GGA-PBEsol run on hexagonal close-packed Sr finished: volume = 52 Å³/atom; vs experimental value: Sr (Fm-3m): volume 56.32 Å³/atom (diffraction)
GGA-PBE run on GeNi2Si (Pmc21) finished: volume = 13 Å³/atom
GGA-PBEsol run on Fe3GaO6 (R3) finished: volume = 9 Å³/atom
GGA-PBEsol run on AlGaIn2N4 (P-42m) finished: volume = 13 Å³/atom
GGA-PBEsol run on Ta2V3Si (P63/mmc) finished: volume = 14 Å³/atom
Tersoff (force field) run on alpha-Ge finished: volume = 23 Å³/atom; vs experimental value: volume 22.64 Å³/atom (298 K, diffraction)
GGA-PBE run on Ta3WO8 (C2/m) finished: volume = 12 Å³/atom
PET-OMAD-S (machine-learned potential) run on C4GeN8Si (P-43m) finished: volume = 22 Å³/atom
PET-OMat-S (machine-learned potential) run on In3N8Sc3Y2 (Pm) finished: volume = 13 Å³/atom
r²SCAN run on Al3GaSb4 (Pm) finished: volume = 29 Å³/atom
PBE+D3(BJ) run on Bi2S3Sb2Se3 (Cm) finished: volume = 26 Å³/atom
GGA-PBEsol run on Al2In3N6Sc (Cm) finished: volume = 14 Å³/atom
GGA-PBE run on AsBiHf4Pb4Sr4 (P1) finished: volume = 30 Å³/atom
PET-OMAD-S (machine-learned potential) run on N5Nb2Ti3 (I4/mmm) finished: volume = 10 Å³/atom
PET-OMAD-S (machine-learned potential) run on NbSi6W2 (C2/m) finished: volume = 14 Å³/atom
GGA-PBEsol run on N2NbV (P-6m2) finished: volume = 10 Å³/atom
SevenNet-0 (machine-learned potential) run on Ir2Ni3Pd2PtSi4 (Pm) finished: volume = 13 Å³/atom
SevenNet-0 (machine-learned potential) run on Al2GaO6Sc (R3) finished: volume = 10 Å³/atom
GGA-PBEsol run on Ca2HgSn (I4/mmm) finished: volume = 27 Å³/atom
GGA-PBEsol run on Ni2Pd3PtSi3 (Amm2) finished: volume = 13 Å³/atom
GGA-PBE run on Ge2MgO6Zn (C2/c) finished: volume = 12 Å³/atom
r²SCAN run on AlGaSe4Zn (I-4) finished: volume = 24 Å³/atom
PET-MAD-S 1.6 (machine-learned potential) run on δ′-NbN (P63/mmc) finished: volume = 11 Å³/atom; vs experimental value: volume 10.55 Å³/atom (diffraction)
GGA-PBEsol run on AsIn2P (P-4m2) finished: volume = 27 Å³/atom